{"compound": "rocksaline MoMgN2", "method": "MS2", "volume [Å³ per atom]": 9.6, "lab value": "volume = 9.68 Å³/atom (298 K, diffraction)"}
{"compound": "BiLuLa3Sb3", "space_group": "No. 38", "system": "+0.75% (001) biaxial strain", "method": "r²SCAN", "longest distance from Bi to its first shell of neighbours [Å]": 3.335, "strain normal to the (001) plane [%]": -0.530}
{"compound": "SbSe2", "space_group": "C2/m", "system": "+1% biaxial strain in the (001) plane", "method": "r2SCAN+D3(BJ)", "hole mass (harmonic mean over directions) [m_e]": 0.236, "energy relative to the unstrained cell [meV/atom]": 1.533, "mean in-plane stress, positive in tension [GPa]": 0.892}
{"compound": "CoLu", "space_group": "No. 221", "method": "HSE", "remark": "doubtful: a missing or small moment may come from starting with too little spin, or none", "magnetic moment [μB per atom]": 0.00}
{"compound": "Ga7AlSe5S3", "space_group": "P3m1", "system": "+1.5% biaxial strain in the (0001) plane", "method": "HSE06+D3", "volume [Å³ per atom]": 24.5}
{"compound": "AuRuF6", "space_group": "No. 166", "method": "HSE", "remark": "doubtful", "hole mass (harmonic mean over directions) [m_e]": 1.940}
{"compound": "TlMnF3", "space_group": "Pm-3m", "system": "+2% uniaxial strain along [001]", "method": "B3PW91", "magnetic moment [μB per atom]": 0.00}
{"compound": "GdGa2", "space_group": "P6/mmm", "system": "+3% uniaxial strain along [1-100]", "method": "PET-OMat-S (machine-learned potential)", "energy relative to the unstrained cell [meV/atom]": 7.661, "uniaxial stress, positive in tension [GPa]": 3.341}
{"compound": "SrZrN2", "space_group": "I-42d", "system": "at 3 GPa", "method": "optB88-vdW", "theoretical smallest direct gap [eV]": 2.603}
{"compound": "Ti2Si", "space_group": "No. 140", "system": "fixed Ti2Ge cell", "method": "HSE", "density of states within about 0.2 eV of the Fermi level [states/eV per atom]": 0.377, "shear modulus (Hill average) [GPa]": 92.55, "Young's modulus (Hill average) [GPa]": 224.5, "elastic constant C11 [GPa]": 243.8, "elastic constant C12 [GPa]": 92.89, "elastic constant C13 [GPa]": 57.55}
{"compound": "Cd3Zn3S4Se2", "space_group": "C2/m", "method": "MACE-MPA-0+D3(BJ) (machine-learned potential)", "lowest optical phonon at the zone centre (negative if imaginary) [cm⁻¹]": 41.25}
{"compound": "Ti3HfN2", "space_group": "No. 74", "method": "GGA-PBEsol", "density [g/cm³]": 7.557, "mean distance to the nearest neighbour [Å]": 2.085, "lattice constant a [Å]": 6.125, "lattice constant b [Å]": 6.946, "lattice constant c [Å]": 7.233, "mean distance from the Hf site to its 3 nearest neighbours [Å]": 2.164}
{"compound": "Mn3GeSn2", "space_group": "No. 191", "system": "treated as non-magnetic", "method": "DFT-LDA", "density of states within about 0.4 eV of the Fermi level [states/eV per atom]": 1.681}
{"compound": "InCaSb", "space_group": "No. 194", "system": "under 2 GPa", "method": "MACE-MPA-0 (machine-learned potential)", "volume [Å³ per atom]": 27.7}
{"compound": "CrVC", "space_group": "No. 162", "method": "mBEEF", "remark": "doubtful: it includes the strain energy of another functional's geometry", "formation energy [eV per atom]": -0.18}
{"compound": "Pb3Te4", "space_group": "No. 12", "method": "MACE-MPA-0 (machine-learned potential)", "remark": "without LO-TO splitting", "highest zone-center phonon [cm⁻¹]": 149}
{"compound": "ScCsTe2O8", "space_group": "P-3m1", "method": "GAM", "remark": "doubtful", "hole mass (harmonic mean over directions) [m_e]": 3.468}
{"compound": "Co2VTa", "space_group": "No. 11", "method": "GGA-PBEsol", "volume [Å³ per atom]": 12.8}
{"compound": "SnHg2SiP4", "space_group": "No. 82", "method": "GGA-PBEsol", "shear modulus (Hill average) [GPa]": 35.51, "Young's modulus (Hill average) [GPa]": 91.90, "elastic constant C11 [GPa]": 106.8, "elastic constant C12 [GPa]": 57.01, "elastic constant C13 [GPa]": 59.97}
{"compound": "Ag5Lu", "space_group": "No. 12", "method": "HSE", "elastic Debye temperature [K]": 189.2}
{"compound": "V2WSi6", "space_group": "C222", "system": "+1% uniaxial strain along [001]", "method": "MACE-MPA-0 (machine-learned potential)", "energy relative to the unstrained cell [meV/atom]": 1.615, "uniaxial stress, positive in tension [GPa]": 3.987}
{"compound": "Zn3Sn2Te2O3", "space_group": "No. 1", "method": "r²SCAN", "electron effective mass [electron masses]": 0.36}
{"compound": "Co3Ni3Ru2", "space_group": "Pmmm", "method": "PBEsol+DMFT", "theoretical band gap [eV]": 0.00}
{"compound": "Al2NiSe4", "space_group": "No. 12", "method": "SevenNet-l3i5 (machine-learned potential)", "remark": "not the ground state", "bulk modulus [GPa]": 77}
{"compound": "GaSH", "space_group": "No. 38", "system": "fixed GaSF cell", "method": "HSEsol", "theoretical band gap [eV]": 2.94}
{"compound": "V2CSb", "space_group": "No. 194", "system": "fixed Ti2CSb cell", "method": "rev-vdW-DF2", "density of states within about 0.2 eV of the Fermi level [states/eV per atom]": 0.999}
{"compound": "In5Ru4Fe", "space_group": "No. 123", "system": "fixed FeCo4In5 cell", "method": "r²SCAN", "density of states within about 0.2 eV of the Fermi level [states/eV per atom]": 0.799, "spin polarisation near the Fermi level [%]": -16.65, "largest spin moment on one atom [μB]": 2.392}
{"compound": "C10H10Cl2N2Pd", "space_group": "No. 12", "method": "HSE", "theoretical band gap [eV]": 3.93}
{"compound": "Y6WS12", "space_group": "R-3", "system": "-0.8% biaxial strain in the (0001) plane", "method": "r²SCAN", "electron effective mass [electron masses]": 0.86}
{"compound": "double perovskite MoNiBa2O6", "space_group": "No. 225", "method": "PBEsol+U+SOC", "magnetic moment [μB per atom]": 0.20}
{"compound": "Sr3BaO8", "space_group": "No. 25", "system": "+2.25% shear, axes [001] and [100]", "method": "DD-r2SCANH", "reflectance at 589 nm [%]": 4.962, "refractive index at 589 nm": 1.573, "extinction coefficient at 589 nm": 0.000, "refractive index at 193 nm": 1.754, "extinction coefficient at 193 nm": 0.006}
{"compound": "orthorhombic MoF6", "system": "uniaxially strained by -0.75% along [001]", "method": "HSE06+D3(BJ)", "theoretical smallest direct gap [eV]": 5.791}